Crystal	Space group	Case	Theory	Remark	Result	experiment
AlYGe	Cmcm, no. 63	-	LDA	-	volume 19 Å³/atom	volume 20.31 Å³/atom (diffraction)
Pd₅Pt₃	Cmm2, no. 35	(001) in-plane biaxial strain of +2%	GGA-PBEsol	-	lattice constant a 5.604 Å; lattice constant b 7.926 Å; lattice constant c 5.396 Å; density 15.48 g/cm³; mean distance to the nearest neighbour 2.690 Å; shortest distance from Pd to its first shell of neighbours 2.685 Å	-
Nb₃TaN₄	Pmm2, no. 25	(001) in-plane biaxial strain of -0.5%	PET-MAD-S 1.6 (machine-learned potential)	-	volume 11 Å³/atom	-
Ti₂SrBaO₆	P4/mmm, no. 123	at 6 GPa	revPBE	-	calculated smallest direct gap 1.948 eV	Ti2SrBaO6 (alloy, Pm-3m): smallest direct gap 3.96 eV (film, optical transmittance)
GaB4N5	R3m	+1% biaxial strain in the (10-10) plane	GFN1-xTB (tight binding)	doubtful	electron effective mass 2.46 m_e	-
AlGaCO	P3m1, no. 156	at 20 GPa	GGA-PBEsol	-	change in volume -10.60 %	-
Ge7Sn	P3m1	-	revTPSS	doubtful: it includes the strain energy of another functional's geometry	formation energy 0.0 eV/atom	-
Co₃Mo₃Ge₂Si	P6̄, no. 174	-	GGA-PBE	-	density of states within about 0.2 eV of the Fermi level 1.274 states/eV per atom	-
LiInCl2	R-3m	at 9 GPa	r²SCAN	-	lattice constant a 3.431 Å; lattice constant c 21.61 Å; density 4.358 g/cm³; mean distance to the nearest neighbour 2.549 Å; mean distance from the In site to its 6 nearest neighbours 2.992 Å	-
NiAs₂O₆	P3̄1m, no. 162	-	SevenNet-0 (machine-learned potential)	-	volume 10 Å³/atom	-
Pb2Ge5Si5	P3m1	+0.8% biaxial strain in the (0001) plane	GGA-PBEsol	-	calculated band gap 0.0 eV	-
MoWO₆	Pc, no. 7	+3.6% shear, axes [001] and [010]	GGA-PBEsol	-	calculated band gap 1.6 eV	-
SnTi₂PbO₆	P4/mmm, no. 123	-	GGA-PBE	-	hole mass (harmonic mean over directions) 0.417 m_e	-
Al₂S₃	P3̄m1, no. 164	lattice fixed to that of Al₂Se₃	PBE+D3(BJ)	-	mean distance to the nearest neighbour 2.424 Å; mean distance from the S site to its first shell of neighbours 2.524 Å	-
SnSi₂O₆	C222, no. 21	-	HSEsol	-	calculated smallest direct gap 5.078 eV	-
InB2AlN4	P-4m2	-	GGA-PBEsol	-	volume 9 Å³/atom	-